PBEsol run on K₂TaNbO₆ in #25 finished: mean atomic volume = 13 Å^3/atom
PBE+D3(BJ)-ATM run on MgZnAsF in #156, at a pressure of 6 GPa finished: mean atomic volume = 18 Å^3/atom
PBEsol run on Ru₃Pt in #25 finished: mean atomic volume = 14 Å^3/atom
BLYP run on Cd₄Se₃S in #215 finished: mean atomic volume = 31 Å^3/atom
r2SCAN run on Co₃IrSi₈ in #12 finished: mean atomic volume = 13 Å^3/atom
PET-OMat-S (machine-learned potential) run on CuAu-ordered InGaSb₂, [100] axis strained uniaxially by +1.6% finished: mean atomic volume = 33 Å^3/atom
PBEsol run on AsNbO₄ in #52 finished: mean atomic volume = 13 Å^3/atom
PBE run on Li2GdIn in Fm-3m finished: mean atomic volume = 21 Å^3/atom
GFN1-xTB (tight binding) run on SnGe₆Pb in #156 finished: mean atomic volume = 27 Å^3/atom
PBEsol run on SnSi5Ge6 in Pmm2 finished: mean atomic volume = 22 Å^3/atom
PBEsol run on beta-Li₃VO₄ finished: mean atomic volume = 11 Å^3/atom [measured: volume 10.65 Å³/atom (diffraction)]
PBE+U run on Li6EuAl6 in C2/m finished: mean atomic volume = 18 Å^3/atom
PBEsol run on TiO₂(B), biaxially strained by -2% in the (001) plane finished: mean atomic volume = 12 Å^3/atom [measured: unstrained TiO2 (P42/mnm): volume 10.41 Å³/atom (diffraction)]
MACE-MPA-0 (machine-learned potential) run on HfSnO₄ in #30 finished: mean atomic volume = 12 Å^3/atom
PET-OMAD-S (machine-learned potential) run on W₃MoO₁₂ in #107, biaxially strained by -1% in the (001) plane finished: mean atomic volume = 14 Å^3/atom
PET-OMat-S (machine-learned potential) run on MgCd₂Zn₂S₅ in #160, at a pressure of 2 GPa finished: mean atomic volume = 22 Å^3/atom
MACE-MPA-0 (machine-learned potential) run on In₃GaP₃Sb in #25 finished: mean atomic volume = 27 Å^3/atom
rigid-ion Morse (force field) run on Ba₆SiGeO₁₀ in #121 finished: mean atomic volume = 17 Å^3/atom
PBE run on TaWGe₂Si₂ in #8 finished: mean atomic volume = 15 Å^3/atom
PET-OMat-S (machine-learned potential) run on Pd₃Nb₂Se₈ in #55 finished: mean atomic volume = 24 Å^3/atom
PET-OMat-S (machine-learned potential) run on NaCuCr2F8 in Immm finished: mean atomic volume = 13 Å^3/atom
PET-MAD-S 1.6 (machine-learned potential) run on In2GaP3 in Imm2 finished: mean atomic volume = 24 Å^3/atom
PBE+U run on K₂CaCo₂F₈ in #166 finished: mean atomic volume = 17 Å^3/atom
PBEsol run on MgAl₃B₈ in #47 finished: mean atomic volume = 9 Å^3/atom